Formula & Space group & System & Theory & Remark & Average volume per atom [Å^3/atom] & experiment \\
\hline
LiPb & Amm2 & - & DFT-r2SCAN & - & 23.6 & LiPb (R-3m): volume = 22.21 Å³/atom (diffraction) \\
ordered Sc$_{0.8}$In$_{0.2}$N & R-3m & uniaxial strain ∥ [11-20]: -0.75% & DFT-r2SCAN & - & 11.7 & - \\
CsBaI$_{3}$ & Pnma & - & DFT-r2SCAN & - & 50.8 & - \\
Bi$_{2}$Sb & C2/m & - & MACE-MPA-0 (machine-learned potential) & - & 35.5 & - \\
15R-zinc sulphide & R3m & - & Stillinger-Weber (force field) & - & 19.7 & volume = 19.85 Å³/atom (15-layer polytype, diffraction) \\
demicheleite-(Cl) (BiSCl) & Pnma & +1% uniaxial strain along [010] & PBE+D3(BJ) & - & 25.2 & unstrained BiSCl (Pnma): volume = 25.79 Å³/atom (diffraction) \\
AgCd$_{2}$InSe$_{4}$ & Cm & - & DFT-PBE & - & 29.4 & - \\
InGaO$_{3}$ & C2/m & - & DFT-r2SCAN & - & 11.5 & InGaO3 (P63/mmc): volume = 11.42 Å³/atom (diffraction) \\
Co2PtNi9 & P4/mmm & - & PET-OMat-S (machine-learned potential) & - & 11.2 & - \\
aluminium niobate & P-4m2 & - & DFT-PBE & - & 10.1 & - \\
InGaP2 & Fdd2 & - & GFN1-xTB (tight binding) & - & 24.1 & - \\
MnZn & Pm-3m & - & PW91 & not the ground state & 13.3 & volume = 14.47 Å³/atom (diffraction) \\
ordered In$_{0.5}$Al$_{0.5}$As$_{0.5}$Sb$_{0.25}$P$_{0.25}$ & P1 & - & MACE-MPA-0 (machine-learned potential) & - & 26.9 & - \\
Hf$_{6}$CoBi$_{2}$ & P-62m & (0001) biaxial strain, ε = -1.5% & PET-OMAD-S (machine-learned potential) & - & 20.5 & - \\
silicon dioxide & P6$_{2}$22 & uniaxial strain ∥ [0001]: +0.5% & WC & - & 13.7 & unstrained SiO2 (P6222): volume = 13.23 Å³/atom (diffraction) \\
B$_{2}$NAs & P-4m2 & uniaxial strain ∥ [001]: -1.5% & rVV10 & - & 9.8 & - \\
t-zirconium dioxide & - & - & r2SCAN+SOC & - & 11.3 & volume = 11.16 Å³/atom (diffraction) \\
Nb5N6 & P63/mcm & - & DFT-r2SCAN & - & 11.1 & volume = 11.02 Å³/atom (diffraction) \\
TiCrC$_{2}$ & Fd-3m & - & DFT-PBE & - & 9.3 & - \\
Hf$_{2}$ZrGeO$_{8}$ & Pmm2 & - & DFT-PBEsol & - & 10.8 & - \\
Rb$_{2}$Pd$_{3}$Se$_{4}$ & Fddd & - & DFT-r2SCAN & - & 27.4 & - \\
RuCoSi$_{4}$ & P4/mmm & - & DFT-PBE & - & 13.9 & - \\
ScBiO$_{3}$ & Cc & (100) biaxial strain, ε = -2.4% & PET-MAD-S 1.6 (machine-learned potential) & - & 13.3 & unstrained ScBiO3 (C2): volume = 13.73 Å³/atom (diffraction) \\
magnesium germanium phosphide & Pna2$_{1}$ & - & BLYP+D3 & - & 22.6 & - \\